Calculated properties

Calculations on Sr4RuSi [P4/nmm, No. 129] with PBEsol yield a formation energy of -0.3 eV per atom.
With r²SCAN, we obtain for RbRe2O6 [Fd-3m, No. 227] a net magnetic moment of 0.3 μB per atom.
Calculations on double perovskite Ba2ScTaO6 with r²SCAN yield a shear modulus of 103 GPa and a Young's modulus of 255 GPa.
Calculations on NaAgZn4Sc2O8 [R-3m, No. 166] with r²SCAN yield a shear modulus of 47 GPa and a Young's modulus of 126 GPa.
Calculations on K2HfTe2Cl [P6_3/mmc, No. 194] with r²SCAN+rVV10 yield a width of the hyperbolic range of photon energy of 0.00 eV, a chroma C* of 9, a lightness L* of 58, a redness a* of 0.00, a yellowness b* of 9 and a share of sunlight that a flat surface absorbs of 77 %.
Calculations on BaNb2O4 [Pmmn] with r²SCAN+rVV10 yield a density of 6.48 g/cm³, an energy above competing phases of 54 meV/atom and a cohesive energy of 6.78 eV/atom.
Calculations on CaFe2O4-type BaGd2O4 with r²SCAN yield a net magnetic moment of 0.0 μB per atom.
Calculations on Sr3ScRhO6 [R-3c, No. 167] with a fit to the RPA's screening (on r²SCAN's bands) yield an inverse range of the screening of 1.43 Å⁻¹.
Calculations on Ba2LuAlO5 [P21/m] with HSE06 yield a calculated band gap of 4.9 eV.
With r²SCAN+rVV10, we obtain for the (001) surface of Sc4Se3S2 [C2/m] a work function of 4.2 eV.
Calculations on Zr3TiN4 [R-3m] with r²SCAN yield a bulk modulus of 266 GPa.
Calculations on Si7Se12S2 [I-4, No. 82] with HSE06 yield a formation energy of -0.6 eV per atom.
With r²SCAN+rVV10, we obtain for MnRhZr2Te2 [P-4m2] a volume of 20 Å³ per atom.
With Boltzmann transport at a constant relaxation time (r²SCAN's bands fitted to HSE06's, with spin-orbit coupling), we obtain for Sn3Ge [I-42d] (temperature: 300, bands: hse06, doping: 20) a Seebeck coefficient with 10²⁰ holes per cm³ at 300 K from the bands alone of 60 μV/K, a conductivity mass with 10²⁰ holes per cm³ at 300 K of 0.31 mₑ, a complexity factor with 10²⁰ holes per cm³ at 300 K of 1.6, a peak power factor with holes at 300 K for 10 fs of 3.1 μW/(cm K²), a peak power factor with holes at 300 K for 10 fs along the best axis of 3.1 μW/(cm K²) and a ratio of the best axis's peak power factor with holes at 300 K to the worst axis's at that doping of 1.0.
With r²SCAN, we obtain for Mg3Zr4N7 [R3] a phonon-limited resistivity at 300 K along the best direction in r2SCAN of 37.83 μΩ cm, a ratio of the highest to the lowest resistivity by direction in r2SCAN of 1.37, a phonon-limited resistivity at 77 K by Ziman's formula in r2SCAN of 2.49 μΩ cm, a rise of the phonon-limited resistivity with temperature at 300 K of 0.480 % per K, a Drude lifetime of the electrons at 300 K in r2SCAN of 12.9 fs and a plasma energy in r2SCAN of 3.02 eV.
With r²SCAN+rVV10, we obtain for Hf2Te3 [R-3] a net magnetic moment of 0.0 μB per atom.
With r²SCAN+rVV10, we obtain for ZnCoS2 [R3m, No. 160] a largest atomic moment of 2.27 μB and a magnetisation of 0.00 T.
Calculations on the (0001) surface plane of Dy3O4F [R-3m, No. 166] with r²SCAN (remark: 4f levels left out) yield an ionization potential of 6.5 eV.
With r²SCAN, we obtain for LBO (LiB3O5) [Pna21] a volume of 9 Å³ per atom. Measurements on it find a volume of 8.91 Å³/atom (273 K, diffraction).
With r²SCAN, we obtain for Na12HfO6 [R-3, No. 148] a width of the clear window above the lowest plasmon of 0.00 eV, a width of the hyperbolic range of photon energy of 0.00 eV, a chroma C* of 24, a lightness L* of 52, a redness a* of -18 and a yellowness b* of 16.
With r²SCAN+rVV10, we obtain for Hg3W4Mo2Se12 [C2/m] a net magnetic moment of 0.0 μB per atom.
With r²SCAN, we obtain for SrNiH3 [Pm-3m, No. 221] a formation energy of -0.5 eV per atom.
Calculations on AgZn2Pd2AuO6 [Cm, No. 8] (temperature: 300) with Boltzmann equation in PET-MAD, on a structure that the potential relaxed and DFT didn't yield a share of the lattice thermal conductivity that is tunnelling between modes at 300 K by the Boltzmann equation in a learned potential of 1.96 %, a share of the heat-carrying phonons' scattering that is by four-phonon collisions at 300 K by the Boltzmann equation in a learned potential of 10.9 %, a free path beyond which half of the heat is carried at 300 K by the Boltzmann equation in a learned potential of 18.7 nm, a lattice thermal conductivity along a at 300 K by the Boltzmann equation in a learned potential of 4.24 W/(m K), a lattice thermal conductivity along b at 300 K by the Boltzmann equation in a learned potential of 14.38 W/(m K) and a lattice thermal conductivity along c at 300 K by the Boltzmann equation in a learned potential of 4.53 W/(m K).
Calculations on K4TeO5 [P-1, No. 2] with r²SCAN, without spin-orbit coupling, over all directions yield a mean electron effective mass of 0.50 electron masses.
Calculations on AuGe2 [Pbca, No. 61] with Meep, on r²SCAN yield a wire-grid extinction ratio at 365 nm of 32.1 dB and a wire-grid transmittance at 365 nm of 73 %.
Calculations on Mg12SeS22 [P3, No. 143] with HSE06 yield a volume of 19 Å³ per atom.
With r²SCAN, we obtain for the (010) surface plane of iron diantimonide [Pnnm, No. 58] a surface energy of 0.8 J/m².
Calculations on Cd3Zn5Br16 [P21/m] with r²SCAN+rVV10 yield a density of 4.54 g/cm³, an energy above competing phases of 19 meV/atom and a cohesive energy of 2.51 eV/atom.
Calculations on lead metatantalate [P4/mmm, No. 123] with r²SCAN yield a volume of 14 Å³ per atom.
Calculations on NbTc2Ge [Fm-3m, No. 225] with r²SCAN yield a density of 10.03 g/cm³, an energy above competing phases of 13 meV/atom, a cohesive energy of 6.02 eV/atom and a states at Fermi level of 0.59 per eV per atom.
With HSE06, we obtain for Li2BiSbSe2S2 [R-3m, No. 166] a calculated least direct gap of 1.29 eV.
With r²SCAN+U, we obtain for FeNbO4 [P21/c] a shear modulus of 100 GPa and a Young's modulus of 258 GPa.